First-principles data

D024 Ni$_{3}$Ti by PBE -> E$_{form}$ -0.48 eV per atom [experiment: formation enthalpy -140 kJ/mol (D024)]
GaMg$_{2}$Li in Fm$\bar{3}$m, no. 225 by PBEsol -> near-Fermi-level density of states (DOS, window half-width ≈ 0.2 eV) 0.248 states/eV per atom, average Fermi velocity 6.578 10⁵ m/s
Ga4AsP3 in P-43m, neutral As vacancy, 32-atom cell by LDA (remark: doubtful) -> total magnetization of the cell 0.000 μ_B, maximum local spin moment 0.000 μ_B
antifluorite K$_{2}$S, (111) surface plane, film thickness 8.6 Å by r2SCAN -> ionisation energy 3.33 eV
PtFe$_{3}$, (111) surface slab, ca. 11 Å thick, outermost iron exchanged for manganese by revPBE -> near-Fermi-level density of states (DOS, window half-width ≈ 0.2 eV) 1.076 states/eV per atom, spin polarization near the Fermi level -50.85 %, maximum local spin moment 3.631 μ_B
ReMo$_{2}$WS$_{8}$ in Pmm2, no. 25 by GFN1-xTB (tight binding) (remark: doubtful: it relaxed to a cell whose proportions differ from the given one's by over 8%) -> near-Fermi-level density of states (DOS, window half-width ≈ 0.4 eV) 0.239 states/eV per atom
Al$_{2}$Ga$_{2}$As$_{3}$Sb in R3m, no. 160, (11$\bar{2}$0) surface plane, film thickness 8.3 Å by LDA -> calculated E$_{g}$ 0.97 eV
InGaN2 in P3m1, (11-20) surface, 5.0 Å film by vdW-DF2 -> calculated smallest valence-to-conduction band gap at the same k-point 0.549 eV [experiment: In0.5Ga0.5N (alloy, wurtzite, P63mc): band gap 1.75 eV (film, 295 K, optical absorption)]
CdPbSSe in P3m1, no. 156, (11$\bar{2}$0) surface plane, film thickness 4.1 Å by rVV10 -> calculated smallest valence-to-conduction band gap at the same k-point 1.363 eV
InGaSb2 in P3m1, (11-20) surface, 4.5 Å film by PBEsol -> ionisation energy 5.09 eV
Au3CuIn2 in P4mm, (110) surface, 10.0 Å film by PBEsol -> near-Fermi-level density of states (DOS, window half-width ≈ 0.2 eV) 0.337 states/eV per atom
Al$_{3}$Sc$_{2}$YN$_{6}$ in P2/m, no. 10 by PBEsol -> directionally averaged hole effective mass (harmonic mean) 0.301 mₑ
Al$_{3}$Ga$_{2}$InP$_{6}$ in Cm, no. 8 by PBEsol -> directionally averaged hole effective mass (harmonic mean) 0.290 mₑ
AlGaSb$_{2}$ in Cm, no. 8, (010) surface plane, film thickness 5.6 Å by LDA -> WF 4.54 eV
PbSiGe2 in P-4m2, neutral Ge interstitial, 32-atom cell, from the pure elements by SevenNet-l3i5 (machine-learned potential) (remark: doubtful: the cells may differ in a second way, such as a distortion that only some of them made, so their differences needn't come from the stated change) -> energy of formation 1.98 eV
AlGa$_{2}$N$_{3}$ in Cm, no. 8, P$_\text{N}$ (site 3 of 6), 1 in every 18 substituted by PBE -> a-axis length 11.88 Å, unit-cell edge length b 3.224 Å, lattice parameter c 7.670 Å, mean distance between the dopant and its 4 nearest neighbours 2.223 Å, ΔV$_{atom}$/V$_{atom}$ 3.762 %
NbWS3Se in Pmm2 by SCAN -> calculated E$_{g}$ 0.00 eV
NbZrHfN$_{3}$ in Imm2, no. 44, V$_\text{Nb}^{0}$, supercell of 30 atoms by r2SCAN -> average nearest-neighbor outward relaxation at the defect site 0.086 Å, greatest distance moved by any host atom 0.162 Å
bcc Fe, (111) surface plane, film thickness 5.6 Å by PBEsol (remark: doubtful) -> magnetic moment per atom 2.61 μB/atom
TiS3, sheet by PBE -> electron affinity (EA) 5.09 eV
Zn$_{3}$Be$_{2}$Se$_{2}$Te$_{3}$ in Cm, no. 8, P$_\text{Te}$ (site 2 of 3), 1 in every 9 substituted by PBE -> calculated largest eigenvalue gap in the neighborhood of the Fermi level 0.820 eV, calculated energy of the lowest unoccupied state relative to the highest occupied state 0.000 eV
AgNi$_{7}$ in Fm$\bar{3}$m, no. 225, Ag$_\text{Ni}^{0}$ (next to 2 Ag and 10 Ni), nickel-rich, 32 atoms/cell by PET-OMat-S (machine-learned potential) -> energy of formation -0.42 eV
C14 Laves phase Co$_{2}$Ta, (10$\bar{1}$0) surface plane, film thickness 8.1 Å by EAM (force field) -> surface energy γ 2.35 J m⁻²
Zn$_{3}$S$_{2}$Se in Cm, no. 8, Cl$_\text{Se}$ (site 2 of 2), 1 in every 6 substituted by PBE -> a-axis length 14.52 Å, unit-cell edge length b 3.934 Å, lattice parameter c 9.400 Å, mean distance between the dopant and its 4 nearest neighbours 2.603 Å, ΔV$_{atom}$/V$_{atom}$ 1.279 %
MoWGeSi$_{3}$ in P2$_{1}$/m, no. 11 by PBEsol -> near-Fermi-level density of states (DOS, window half-width ≈ 0.4 eV) 0.165 states/eV per atom
Sn$_{3}$GeO$_{8}$ in Cmmm, no. 65, In$_\text{Sn}$ (site 2 of 2), 1 in every 6 substituted by vdW-DF2 (remark: doubtful: it includes the strain energy of another functional's geometry) -> substitutional energy 1.19 eV
Mn$_{2}$STe in R3m, no. 160 by PET-OMat-S (machine-learned potential) (remark: without LO-TO splitting) -> highest optical phonon frequency at Γ 270 cm^-1
Al$_{2}$PAs in P3m1, no. 156, H$_\text{i}^{0}$, pure-element reservoirs, 48-atom supercell by LDA (remark: doubtful: it includes the strain energy of another functional's geometry) -> energy of formation 1.60 eV
hexagonal La$_{2}$O$_{2}$S by HSE03 -> calculated largest eigenvalue gap in the neighborhood of the Fermi level 3.946 eV, calculated energy of the lowest unoccupied state relative to the highest occupied state 3.946 eV
AgTi in P4/nmm, no. 129, (100) surface plane, film thickness 8.5 Å by PBE (remark: doubtful: it includes the strain energy of another functional's geometry) -> surface energy γ 1.56 J m⁻²
MnLaSi in P4/nmm, no. 129, V$_\text{La}^{0}$, supercell of 24 atoms by rSCAN -> near-Fermi-level density of states (DOS, window half-width ≈ 0.4 eV) 0.766 states/eV per atom, spin polarization near the Fermi level -24.77 %, total magnetization of the cell 26.31 μ_B, maximum local spin moment 3.426 μ_B
CO2, (0001) film, about 8 Å thick, with Se for the outermost O by PW91 -> ionisation energy 5.07 eV